According to DFT-HSE06, monoclinic Na₇Co₃Al₄O₁₄ [C2/m, No. 12] has a theoretical least direct gap of 4.53 eV. At the DFT-r2SCAN level, TlF-I [P4/nmm] shows a magnetic moment of 0.0 μB per atom. At the r2SCAN+rVV10 level, orthorhombic LiCu₂B [Cmcm, No. 63] shows a magnetic moment of 0.0 μB per atom. At the PBEsol, for the best-conducting or the mean polarisation level, NaSrTl2 [Fm-3m] (wavelength: 800, thickness: 10) shows an energy of the lowest plasmon for the best-conducting or the mean polarisation of 9.75 eV. At the DFT-HSE06 level, tetragonal Ba₂CaPbF₈ [P4/mmm, No. 123] shows a theoretical band gap of 6.0 eV. According to r2SCAN, of the electrons alone, at long wavelengths, sulvanite Cu₃NbTe₄ [P-43m, No. 215] has a birefringence of 0.000 and a refractive index of 3.070. According to r2SCAN+rVV10 with independent particles and HSE06's gap, at long wavelengths, Sn2P2Se6 [P21/c] has a long-wave birefringence by independent particles of 0.082 and a long-wave refractive index by independent particles of 3.15. According to DFT-r2SCAN, LaNiRh2B2 [Cmmm] has a volume of 13 Å³ per atom. At the r2SCAN, for the best-conducting or the mean polarisation level, NbNi6Te2 [I4mm] (remark: above a zero of ε1 at 0.60 eV that is too damped to count) shows an energy of the lowest plasmon for the best-conducting or the mean polarisation of 17.26 eV. According to DFT-r2SCAN, monoclinic BaCeAg₂O₄ [C2/m, No. 12] has an electronic permittivity by r2SCAN of 4.67. According to DFT-r2SCAN, tetragonal SrAl₂Si₂ [I4/mmm, No. 139] has a density of 3.08 g/cm³, an energy above competing phases of 63 meV/atom, a cohesive energy of 3.96 eV/atom and a states at Fermi level of 0.14 per eV per atom. According to r2SCAN, from the Fermi surface, antiperovskite FeNi₃N has a mean plasma frequency of 3.56 eV. According to r2SCAN+rVV10, LaAcBr6 [P-6] (temperature: 300) has a share of the heat-carrying phonons' scattering that is by four-phonon collisions at 300 K by the Boltzmann equation in r2SCAN of 5 % and a free path beyond which half of the heat is carried at 300 K by the Boltzmann equation in r2SCAN of 16.0 nm. According to DFT-r2SCAN, hexagonal Sc₂AlN [P6₃/mmc, No. 194] has a formation energy of -1.2 eV per atom. According to at 0 K, r2SCAN, chalcopyrite BeGeP₂ has a largest clamped Pockels coefficient r of 1.19 pm/V, a largest clamped n³r of 35.4 pm/V and a clamped n³r over the permittivity along the field in the best direction of 3.29 pm/V. At the r2SCAN+rVV10 level, monoclinic ordered TlI₁.₅Br₀.₅ [P2₁/m, No. 11] shows a static dielectric constant of 29. At the DFT-r2SCAN level, tetragonal MgHgIn [P4mm, No. 99] shows a share of sunlight that a flat surface absorbs of 10 %, a plasmonic quality −ε1/ε2 at 250 nm of 3.77, a reflectance at 250 nm of 83 %, a transmittance of daylight through a film 10 nm thick of 19 % and a contrast of the reflectance between polarisations at 250 nm of 0 points. According to r2SCAN+rVV10, rhombohedral Sn₂P₂S₆ [R-3, No. 148] has a volume of 24 Å³ per atom. In the lab, Sn2P2S6 (P21/c) shows a volume of 22.66 Å³/atom (diffraction). According to DFT-r2SCAN, rhombohedral Rb₂LiGaF₆ [R-3m, No. 166] has a static dielectric constant of 7. At the r2SCAN+rVV10 level, cubic Pb₂PoSe [Fd-3m, No. 227] shows a volume of 32 Å³ per atom. According to DFT-r2SCAN, rhombohedral SrScN₂ [R-3m, No. 166] has a largest atomic moment of 0.44 μB, a magnetisation of 0.19 T, a size of the spin polarisation at Fermi level of 76 % and a lead of parallel spins over the best other order of 6 meV per magnetic atom. According to DFT-r2SCAN, CoRuBe2 [Fm-3m] has a largest atomic moment of 1.51 μB, a magnetisation of 0.00 T, a size of the spin polarisation at Fermi level of 0.0 % and a lead of parallel spins over the best other order of -13.6 meV per magnetic atom. According to r2SCAN, for the best-conducting or the mean polarisation, hexagonal SrAlB₄ [P6/mmm, No. 191] has an energy of the lowest plasmon for the best-conducting or the mean polarisation of 16.29 eV. At the r2SCAN, of the electrons alone level, orthorhombic NaAuSe [Pmma, No. 51] shows a refractive index of 2.384. At the DFT-r2SCAN level, HfO2 [Pnma] shows a formation energy of -3.7 eV per atom. Experiment gives HfO2 (phase not stated) a formation enthalpy of -271.5 kcal/mol, or -3.924 eV/atom (298 K). At the DFT-r2SCAN level, orthorhombic MgNiF₄ [Cmmm, No. 65] shows a volume of 11 Å³ per atom. At the r2SCAN+rVV10 level, CaPdAs2 [Cmcm] shows a density of 5.66 g/cm³, a cohesive energy of 4.02 eV/atom and a states at Fermi level of 0.096 per eV per atom. At the DFT-PBE level, trigonal Ca₃Al₄Si₂ [P-3m1, No. 164] shows a formation energy of -0.3 eV per atom. At the DFT-r2SCAN level, hexagonal CaCu₂Zn₃ [P6/mmm, No. 191] shows a density of 6.25 g/cm³, an energy above competing phases of -11 meV/atom, a cohesive energy of 2.62 eV/atom and a states at Fermi level of 0.39 per eV per atom. According to optB86b-vdW, AuSnP [Cc] has a magnetic moment of 0.0 μB per atom. At the r2SCAN+rVV10 level, cubic Cs₂AgBiBr₆ [Fm-3m, No. 225] shows an electron effective mass of 0.30 electron masses. According to DFT-r2SCAN, trigonal BaInBi [P3m1, No. 156] has a density of 6.70 g/cm³, an energy above competing phases of 47 meV/atom and a cohesive energy of 3.01 eV/atom.